## α-SnO (P4/nmm)
LDA (VWN) results
remark: doubtful: so small a gap may close between the k-points
theoretical E_g: 0.04 eV
measured: band gap = 0.7 eV

## BaN₂ (barium pernitride) (C2/c, monoclinic), (010) surface plane, t_film = 8.7 Å
DFT-PBEsol results
theoretical E_g: 0.00 eV

## TeO₃ (tellurium trioxide) (Pnma, orthorhombic), (100) surface plane, t_film = 7.9 Å
RPBE results
theoretical E_g: 0.59 eV
measured: bulk TeO3 (VF3-type rhombohedral (phase I, beta-TeO3), R-3c): band gap = 3.25 eV (powder)

## Sb, (0001) film, about 11 Å thick, with As for the outermost Sb
DFT-PBE results
theoretical E_g: 0.00 eV